crystal & symmetry & experiment & method & remark & V/N [A^3/atom] \\
\hline
monoclinic TaAsP & P2/m & - & GGA-PBE & - & 17.2 \\
HfZrN2Cl2 & R3m & - & SevenNet-l3i5+D3(BJ) (machine-learned potential) & - & 17.1 \\
monoclinic YInGa$_3$Al$_3$N$_8$ & Pm & - & PET-OMat-S (machine-learned potential) & - & 12.6 \\
monoclinic Ir$_4$Ni$_2$Pd$_2$Ge$_3$Si$_5$ & Pm & - & r²SCAN & - & 14.3 \\
rhombohedral CoIrNi$_2$Si$_8$ & R-3m & - & GFN1-xTB (tight binding) & - & 14.9 \\
hexagonal BaGa$_5$ & P6/mmm & - & GGA-PBEsol & - & 22.0 \\
monoclinic ordered Sn$_{0.5}$Ge$_{0.5}$O$_2$ & P2/c & - & GGA-PBE & - & 10.8 \\
α-copper indium diselenide & - & volume 24.30 Å³/atom (293 K, diffraction) & PET-OMat-S (machine-learned potential) & - & 25.4 \\
cubic Zr$_3$V & Fm-3m & - & GGA-PBE & - & 20.9 \\
tetragonal dicobalt boride & I4/mcm & volume 8.85 Å³/atom (diffraction) & GGA-PBE & - & 8.7 \\
tetragonal Mn$_4$Fe$_8$Co$_3$Ni & I4mm & - & MEAM (force field) & doubtful: it relaxed to a cell whose proportions differ from the given one's by over 8% & 11.7 \\
monoclinic Y$_3$In$_3$AlGaN$_8$ & Cm & - & DFT-LDA & - & 12.1 \\
In3Ga3AsSb5 & Cm & - & r²SCAN & - & 30.8 \\
face-centered cubic gold & - & volume 16.96 Å³/atom (diffraction) & EAM (force field) & - & 17.0 \\
Sb2Se2Te & R-3m & Sb2Se2Te (R3m): volume 28.79 Å³/atom (diffraction) & SevenNet-0+D3(BJ) (machine-learned potential) & - & 27.8 \\
trigonal BaPb$_2$Zr$_2$TiO$_9$ & P3m1 & - & GGA-PBE & - & 14.2 \\